Calculated properties

We ran DFT (r2SCAN) on SnGe2 (Cm) and found that its lattice parameter a is 15.76 angstrom, its b is 4.199 angstrom and its c-axis length is 10.06 angstrom.
We ran DFT (r2SCAN) on BaCuPdSb₂ (P4/nmm) and found that its lattice parameter a is 4.713 angstrom, its c-axis length is 10.88 angstrom, its D_calc is 7.571 g/cm³, its nearest-neighbor distance averaged over all atoms is 2.875 angstrom and its shortest interatomic distance is 2.712 angstrom.
When the point defect As_{S} (3-fold site) in Ir₃S₈ (R-3) (1 in 24) is calculated with DFT (r2SCAN), the lattice parameter a is 7.976 angstrom, the c-axis length is 9.990 angstrom, the doped-site bond distance d_avg, averaged over the 3 nearest neighbours is 2.407 angstrom and the lattice volume change on a per-atom basis is 0.030 %.
We ran DFT (r2SCAN) on the point defect O_{N} (site 2 of 2) in Al₄CN₃Ti₈ (P-3m1) (11.1% O) and found that its lattice parameter a is 2.997 angstrom, its c-axis length is 27.29 angstrom, its doped-site bond distance d_avg, averaged over the 6 nearest neighbours is 2.117 angstrom and its lattice volume change on a per-atom basis is -0.151 %.
We ran DFT (r2SCAN) on Pb substituting for Ge in ScGe (Pnma) (12.5% Pb) and found that its lattice parameter a is 7.572 angstrom, its b is 3.809 angstrom, its c-axis length is 5.494 angstrom, its doped-site bond distance d_avg, averaged over the 9 nearest neighbours is 2.937 angstrom and its lattice volume change on a per-atom basis is 4.047 %.
When CSiTi₃ (Pnma) is calculated with DFT (r2SCAN), the lattice parameter a is 7.218 angstrom, the b is 3.150 angstrom, the c-axis length is 11.82 angstrom, the D_calc is 4.541 g/cm³, the nearest-neighbor distance averaged over all atoms is 2.200 angstrom and the shortest interatomic distance is 2.078 angstrom.
When the point defect Li_{In} in thortveitite-type indium disilicate (1 in 6) is calculated with DFT (r2SCAN), the lattice parameter a is 6.592 angstrom, the b is 8.692 angstrom, the c-axis length is 4.736 angstrom, the doped-site bond distance d_avg, averaged over the 6 nearest neighbours is 2.236 angstrom and the lattice volume change on a per-atom basis is 0.302 %.
When the point defect Ge_{Sb} in At₃Sb (R-3) (25% Ge) is calculated with r²SCAN+D3(BJ), the lattice parameter a is 7.487 angstrom, the c-axis length is 21.13 angstrom, the doped-site bond distance d_avg, averaged over the 6 nearest neighbours is 3.015 angstrom and the lattice volume change on a per-atom basis is -3.481 %.
We ran DFT-PBEsol on Cu2Sb-type manganese aluminum germanide (P4/nmm) and found that its lattice parameter a is 3.850 angstrom, its c-axis length is 5.820 angstrom, its D_calc is 5.949 g/cm³, its nearest-neighbor distance averaged over all atoms is 2.505 angstrom and its average distance from Ge to its 9 nearest neighbors is 2.601 angstrom. In experiments on it, a = 3.91, c = 5.943 Å (tetragonal, X-ray diffraction) and the density is 5.65 g/cm³ (tetragonal).
We ran DFT (r2SCAN) on the point defect As_{Ge} in Al₂GeS (I-42d) (1 in 8) and found that its lattice parameter a is 5.551 angstrom, its c-axis length is 11.26 angstrom, its doped-site bond distance d_avg, averaged over the 4 nearest neighbours is 2.465 angstrom and its lattice volume change on a per-atom basis is -0.642 %.
We ran hybrid DFT (HSE06) on the point defect Te_{Cl} in BaCl₂H₂O₇ (C2/c) (1 in 4) and found that its lattice parameter a is 12.84 angstrom, its b is 8.068 angstrom, its c-axis length is 9.003 angstrom, its doped-site bond distance d_avg, averaged over the 3 nearest neighbours is 1.824 angstrom and its lattice volume change on a per-atom basis is 3.439 %.
When CoNi₄Sc₅ (P4/mmm) is calculated with DFT-PBEsol, the lattice parameter a is 3.114 angstrom, the c-axis length is 15.56 angstrom, the D_calc is 5.707 g/cm³, the nearest-neighbor distance averaged over all atoms is 2.691 angstrom and the shortest interatomic distance is 2.676 angstrom.
When orthorhombic ruthenium diboride is calculated with DFT (r2SCAN), the lattice parameter a is 2.867 angstrom, the b is 4.643 angstrom and the c-axis length is 4.039 angstrom. Experiment gives it a = 2.865, b = 4.645, c = 4.045 Å (diffraction, on the paper's own axes).
When CoFe₅Ni₂Pd₂ (P4/mmm) is calculated with DFT-PBEsol, the lattice parameter a is 2.597 angstrom and the c-axis length is 17.49 angstrom.
We ran DFT (r2SCAN) on the point defect Fe_{Si} in orthorhombic zinc silicon nitride (25% Fe) and found that its lattice parameter a is 5.315 angstrom, its b is 6.257 angstrom, its c-axis length is 5.084 angstrom, its doped-site bond distance d_avg, averaged over the 4 nearest neighbours is 1.890 angstrom and its lattice volume change on a per-atom basis is 2.841 %.
When CGe₂La₂Ru₂ (C2/m) is calculated with DFT (r2SCAN), the lattice parameter a is 11.41 angstrom, the b is 4.207 angstrom and the c-axis length is 7.260 angstrom.
When ScS (P63/mmc) is calculated with DFT (r2SCAN), the lattice parameter a is 3.614 angstrom, the c-axis length is 6.372 angstrom, the D_calc is 3.550 g/cm³, the nearest-neighbor distance averaged over all atoms is 2.625 angstrom and the shortest interatomic distance is 2.625 angstrom. Measurements on ScS (Fm-3m) find a density of 3.66 g/cm³ (x-ray).
When CoGa₃Ni₂ (P4/mmm) is calculated with DFT (r2SCAN), the lattice parameter a is 2.814 angstrom and the c-axis length is 8.931 angstrom.
When the point defect Ga_{Cr} in AlB2-type chromium diboride (1 in 8) is calculated with DFT (r2SCAN), the lattice parameter a is 2.981 angstrom, the c-axis length is 3.119 angstrom, the doped-site bond distance d_avg, averaged over the 12 nearest neighbours is 2.350 angstrom and the lattice volume change on a per-atom basis is 2.169 %.
We ran DFT (r2SCAN) on Sc₄SiTe₃ (P2/c) and found that its lattice parameter a is 7.145 angstrom, its b is 8.233 angstrom and its c-axis length is 7.040 angstrom.
When In4SbTe3 (I4/mmm) is calculated with DFT (r2SCAN), the lattice parameter a is 6.201 angstrom, the c-axis length is 12.32 angstrom, the D_calc is 6.753 g/cm³, the nearest-neighbor distance averaged over all atoms is 3.062 angstrom and the average distance from In to its 6 nearest neighbors is 3.094 angstrom.
When PtPd8As2 (P-1) is calculated with DFT (r2SCAN), the lattice parameter a is 4.062 angstrom, the b is 6.418 angstrom and the c-axis length is 7.360 angstrom.
We ran DFT (r2SCAN) on Co₄NiSi₁₀ (I4/mmm) and found that its lattice parameter a is 3.763 angstrom and its c-axis length is 26.62 angstrom.
When Ge₄Si₃ (Imm2) is calculated with DFT (r2SCAN), the lattice parameter a is 3.939 angstrom, the b is 3.939 angstrom and the c-axis length is 38.88 angstrom.
We ran DFT (r2SCAN) on As substituting for Ge in LaPtGeSi (P21/m) (1 in 8) and found that its lattice parameter a is 4.352 angstrom, its b is 4.355 angstrom, its c-axis length is 8.866 angstrom, its doped-site bond distance d_avg, averaged over the 3 nearest neighbours is 2.589 angstrom and its lattice volume change on a per-atom basis is 0.063 %.
When the point defect Ag_{Pt} (next to 3 Ca, 3 In, 1 La and 4 Pt) in CaIn₂LaPt₄ (P-6m2) (1 in 16) is calculated with DFT (r2SCAN), the lattice parameter a is 4.614 angstrom, the c-axis length is 9.256 angstrom, the doped-site bond distance d_avg, averaged over the 11 nearest neighbours is 3.020 angstrom and the lattice volume change on a per-atom basis is 0.836 %.
When hcp tin is calculated with DFT-PBEsol, the lattice parameter a is 3.372 angstrom, the c-axis length is 5.332 angstrom, the D_calc is 7.508 g/cm³, the nearest-neighbor distance averaged over all atoms is 3.301 angstrom and the shortest interatomic distance is 3.301 angstrom. In the lab, Sn (white tin (β, body-centred tetragonal), I41/amd) shows a density of 7.3 g/cm³.
When the point defect S_{P} in FPRhSr (P4/nmm) (1 in 8) is calculated with DFT (r2SCAN), the lattice parameter a is 3.997 angstrom, the c-axis length is 8.767 angstrom, the doped-site bond distance d_avg, averaged over the 4 nearest neighbours is 2.807 angstrom and the lattice volume change on a per-atom basis is -0.170 %.
When AuLa₂P₄Pd₃ (C222) is calculated with DFT (r2SCAN), the lattice parameter a is 6.194 angstrom, the b is 6.197 angstrom and the c-axis length is 9.607 angstrom.
We ran hybrid DFT (HSE06) on the point defect Se_{N} (3-fold site) in CaN₆ (Fddd) (2.08% Se) and found that its lattice parameter a is 5.995 angstrom, its b is 11.19 angstrom, its c-axis length is 11.67 angstrom, its mean separation between the doped site and its nearest neighbour (NN) is 2.003 angstrom and its lattice volume change on a per-atom basis is 3.893 %.
When the point defect Ag_{Ni} in AsNi₂ (Fm-3m) (1 in 16) is calculated with DFT (r2SCAN), the lattice parameter a is 5.474 angstrom, the doped-site bond distance d_avg, averaged over the 4 nearest neighbours is 2.503 angstrom and the lattice volume change on a per-atom basis is 3.013 %.
When the point defect In_{Ge} in GeHf₂O₈Ti (Cmmm) (1 in 4) is calculated with DFT (r2SCAN), the lattice parameter a is 6.596 angstrom, the b is 6.673 angstrom, the c-axis length is 6.221 angstrom, the doped-site bond distance d_avg, averaged over the 6 nearest neighbours is 2.151 angstrom and the lattice volume change on a per-atom basis is 2.281 %.